{"compound": "Ge3C", "space_group": "No. 164", "system": "in the unit cell of Si3C", "method": "r2SCAN", "calculated bandgap energy [eV]": 0.00}
{"compound": "CdZn5Se6", "space_group": "No. 115", "method": "GW (G0W0@PBEsol)", "calculated bandgap energy [eV]": 1.96, "measured": "CdZn5Se6 (alloy, F-43m): band gap 2.43 eV (295 K, free-exciton photoluminescence)"}
{"compound": "YNbN2", "space_group": "No. 194", "system": "+1.5% isotropic strain within the (0001) plane", "method": "HISS", "calculated bandgap energy [eV]": 0.71}
{"compound": "Pb2Ti3O8", "space_group": "No. 12", "system": "+0.5% isotropic strain within the (010) plane", "method": "SCAN0", "calculated bandgap energy [eV]": 3.96}
{"compound": "Cu2Zn3", "space_group": "No. 166", "system": "in the unit cell of Pd2Zn3", "method": "MS-B86bl", "calculated bandgap energy [eV]": 0.00}
{"compound": "SrSnWO6", "space_group": "No. 149", "method": "DD-RSH-CAM", "calculated bandgap energy [eV]": 5.56}
{"compound": "ZrCuIn", "space_group": "No. 186", "method": "WC", "calculated bandgap energy [eV]": 0.00}
{"compound": "Sc2InAlN4", "space_group": "No. 166", "method": "LDA", "calculated bandgap energy [eV]": 1.29}
{"compound": "BeCdO2", "space_group": "No. 122", "method": "r2SCAN", "calculated bandgap energy [eV]": 1.91}
{"compound": "LiScAlBiO6", "space_group": "No. 146", "method": "AM05", "calculated bandgap energy [eV]": 0.82}
{"compound": "Zn2SiO4", "space_group": "No. 121", "system": "at a pressure of 3 GPa", "method": "HSEsol", "calculated bandgap energy [eV]": 4.56, "measured": "Zn2SiO4 (willemite, R-3) at ambient pressure: band gap 5.4 eV"}
{"compound": "Lu2TeS", "space_group": "No. 166", "method": "optB88-vdW", "calculated bandgap energy [eV]": 0.00}
{"compound": "TiMoPtNi", "space_group": "No. 47", "method": "WC", "calculated bandgap energy [eV]": 0.00}
{"compound": "Cu2GeCl6", "space_group": "No. 148", "system": "in the unit cell of Cu2SnCl6", "method": "revPBE0", "calculated bandgap energy [eV]": 2.80}
{"compound": "Ca2SnO4", "space_group": "No. 55", "system": "-3% isotropic strain within the (001) plane", "method": "HISS", "calculated bandgap energy [eV]": 5.48, "measured": "unstrained Ca2SnO4 (Pbam): band gap 5.05 eV"}
{"compound": "YGa", "space_group": "No. 63", "method": "HSE03", "calculated bandgap energy [eV]": 0.00}
{"compound": "CsInI2", "space_group": "No. 15", "method": "HISS", "calculated bandgap energy [eV]": 3.11}
{"compound": "ZrPtGe", "space_group": "F-43m", "system": "at 4.5 GPa", "method": "HSE06", "calculated bandgap energy [eV]": 1.66}
{"compound": "sinoite (Si2N2O)", "system": "+1.6% biaxial strain in (100), no Poisson relaxation", "method": "HSE06", "calculated bandgap energy [eV]": 6.36}
{"compound": "SrCd2Br5Cl", "space_group": "No. 8", "method": "HSE06", "calculated bandgap energy [eV]": 4.24}
{"compound": "HgTl2PbCl4", "space_group": "C2/m", "system": "-1% biaxial strain in the (100) plane", "method": "r2SCAN0", "calculated bandgap energy [eV]": 3.28}
{"compound": "Ti2InN", "space_group": "R-3m", "method": "HSE12s", "calculated bandgap energy [eV]": 0.00, "measured": "Ti2InN (Cr2AlC type, P63/mmc): band gap 0 eV (a metal, no gap)"}
{"compound": "In2Te5", "space_group": "I4/m", "method": "HSE06", "calculated bandgap energy [eV]": 1.69}
{"compound": "NiCu2", "space_group": "No. 139", "method": "AM05", "calculated bandgap energy [eV]": 0.00}
{"compound": "SbNO", "space_group": "No. 9", "method": "r2SCAN", "calculated bandgap energy [eV]": 1.77}
{"compound": "InGaN2", "space_group": "P-4m2", "method": "HSEsol", "calculated bandgap energy [eV]": 1.32, "measured": "In0.5Ga0.5N (alloy, wurtzite, P63mc): band gap 1.75 eV (film, 295 K, optical absorption)"}
{"compound": "YHOSe", "space_group": "No. 11", "system": "-1.5% isotropic strain within the (001) plane", "method": "r2SCAN", "calculated bandgap energy [eV]": 2.45}
{"compound": "ZrZnSb2", "space_group": "No. 38", "method": "MS-PBEl", "calculated bandgap energy [eV]": 0.00}
{"compound": "Rh2CuSn", "space_group": "Fm-3m", "system": "on the lattice of Rh2CuGe", "method": "HSEsol", "calculated bandgap energy [eV]": 0.00}
{"compound": "Mg3Y2La", "space_group": "No. 123", "system": "in the unit cell of Mg3Y2Sc", "method": "HSE06", "calculated bandgap energy [eV]": 0.00}
{"compound": "ScInSe2", "space_group": "No. 194", "system": "+2% isotropic strain within the (0001) plane", "method": "evGW@r2SCAN", "calculated bandgap energy [eV]": 0.72}
{"compound": "Ga3P2As", "space_group": "No. 25", "method": "AM05", "calculated bandgap energy [eV]": 1.28}